Al$_2$RhV$_5$ [P$\bar{4}$m2]
functional: DFT-PBEsol
cell volume per atom: 13.3 Å3/atom

In$_2$Au$_5$Ag [I4/mmm]
functional: PET-MAD-S 1.6 (machine-learned potential)
cell volume per atom: 18.6 Å3/atom

Na$_6$S$_2$Se [I4/mmm]
functional: hybrid DFT (HSE06)
cell volume per atom: 24.1 Å3/atom

IrAsTe [P2$_1$3]
functional: DFT-PBEsol
cell volume per atom: 19.5 Å3/atom

WLuCa$_2$O$_6$ [C2/m]
functional: AM05
cell volume per atom: 12.8 Å3/atom

CdI2-type silicon disulfide
functional: HSE06+D3(BJ)
cell volume per atom: 17.2 Å3/atom
observed: SiS2 (I-42d): volume 21.34 Å³/atom (diffraction)

Li3Zn [I4/mmm]
functional: DFT-PBEsol
cell volume per atom: 15.9 Å3/atom

Al$_2$S$_2$Se [C2/m]
functional: rVV10
cell volume per atom: 22.1 Å3/atom

SnCdPb$_3$S$_5$ [R3m], ε_[0001] = -1%, uniaxial
functional: PET-OMat-S (machine-learned potential)
cell volume per atom: 25.3 Å3/atom

Sn$_2$ZnHgSb$_4$ [I$\bar{4}$], 4.5 GPa
functional: hybrid DFT (HSE06)
cell volume per atom: 30.6 Å3/atom

cubic ceria, +1.5% biaxial strain parallel to (111)
functional: DFT (r2SCAN)
cell volume per atom: 13.6 Å3/atom
observed: unstrained CeO2 (Fm-3m): volume 13.19 Å³/atom (295 K, diffraction)

Nb$_4$Hf [C2/m]
functional: HSEsol
cell volume per atom: 18.3 Å3/atom

HfHgI$_6$ [R$\bar{3}$]
functional: DFT-PBEsol
cell volume per atom: 36.4 Å3/atom

SnZnRhRu [F$\bar{4}$3m]
functional: MACE-MPA-0 (machine-learned potential)
cell volume per atom: 15.3 Å3/atom

KB3S5 [P1]
functional: hybrid DFT (HSE06)
cell volume per atom: 21.4 Å3/atom

Ba2WO5 [Pnma], +3.6% uniaxial strain along [100]
functional: DFT-PBEsol
cell volume per atom: 15.3 Å3/atom